DFT results

r2SCAN, corrected for spin-orbit coupling gives beta-AgI (space group P63mc) an E_f of -0.29 eV/atom. Experiment gives it a formation enthalpy of -14.9 kcal/mol (hexagonal). r2SCAN0 predicts that monoclinic Ba2 O11 Te2 V2 (space group P2₁/m, #11) has an E_f of -2.34 eV/atom. MS2 predicts that magnesium aluminium oxide spinel has an E_f of -3.10 eV/atom. When it is measured, the formation enthalpy is -2299.3 kJ/mol (spinel, 298 K). BEEF-vdW, with its ensemble's spread predicts that rocksalt burnt lime has an E_f of -3.04 eV/atom. Experimentally, CaO (Fm-3m) has a formation enthalpy of -634.7 kJ/mol (298 K, calorimetry). DFT-HSE06 predicts that tetragonal Eu1 Ge1 Li2 S4 (space group I-42m, #121) has an E_f of -1.37 eV/atom. HSEsol gives 2MC-Sb₅O₇I an E_f of -1.23 eV/atom. DFT-PBEsol gives ScPd (space group Pm-3m) an E_f of -0.90 eV/atom. In experiments on it, the formation enthalpy is -178.6 kJ/mol (powder, direct synthesis calorimetry). r2SCAN+rVV10, corrected for spin-orbit coupling gives Heusler Pd₂TiSn an E_f of -0.63 eV/atom. DFT-HSE06 predicts that chalcopyrite zinc germanium diphosphide (space group I-42d, #122) has an E_f of -0.28 eV/atom. Experiment gives ZnGeP2 (I-42d) a formation enthalpy of -96.7 kJ/mol, or -0.251 eV/atom. PBE+D3 gives hexagonal Co3 V1 (space group P6₃/mmc, #194) an E_f of -0.21 eV/atom. PBE+U gives CdCl2-type nickelous iodide an E_f of -0.20 eV/atom. Experiment gives it a formation enthalpy of -23 kcal/mol, or -0.332 eV/atom (CdCl2 type, 298 K). DFT (LDA) predicts that Ca3Fe2Si3O12 (space group Ia-3d) has an E_f of -2.87 eV/atom. In experiments on it, the formation enthalpy is -5771 kJ/mol (andradite, 298 K). revPBE+D3 gives indium monoantimonide-I an E_f of 0.01 eV/atom. Experiment gives it a formation enthalpy of -29.3 kJ/mol, or -0.152 eV/atom (zincblende, 298 K). r2SCAN+rVV10, corrected for spin-orbit coupling predicts that monoclinic Br1 In1 Sb2 Se4 (space group C2/m, #12) has an E_f of -0.50 eV/atom. DFT (LDA) gives fluorite europous fluoride an E_f of -4.01 eV/atom. As measured, EuF2 (Fm-3m) has a formation enthalpy of -1188 kJ/mol. BEEF-vdW, with its ensemble's spread predicts that villiaumite (sodium fluoride) has an E_f of -2.87 eV/atom. In the lab, NaF (Fm-3m) shows a formation enthalpy of -576.6 kJ/mol (villiaumite). vdW-DF3-opt2 gives orthorhombic iron(III) oxychloride (FeOCl) (space group Pmmn, #59) an E_f of -1.20 eV/atom. When FeOCl (Pmmn) is measured, the formation enthalpy is -411 kJ/mol (powder, 298.15 K, HCl solution calorimetry). DFT-PBEsol predicts that perovskite neodymium scandium oxide has an E_f of -3.57 eV/atom. DFT-HSE06 gives orthorhombic Ba3 Gd2 P4 S16 (space group Pbcn, #60) an E_f of -1.32 eV/atom. vdW-DF3-opt2 gives trigonal Eu1 P2 Zn2 (space group P-3m1, #164) an E_f of -0.76 eV/atom. r2SCAN+D4 predicts that tetragonal ytterbium vanadate (YbVO₄) (space group I4₁/amd, #141) has an E_f of -3.12 eV/atom. DFT (LDA) gives KOH (space group P21/c) an E_f of -1.59 eV/atom. Measurements on KOH (P21/m) find a formation enthalpy of -424.8 kJ/mol (298 K). DFT-HSE06 predicts that hP12-tungsten diboride has an E_f of -0.34 eV/atom. BEEF-vdW gives tetragonal As2 Na2 O1 Ti2 (space group I4/mmm, #139) an E_f of -1.24 eV/atom.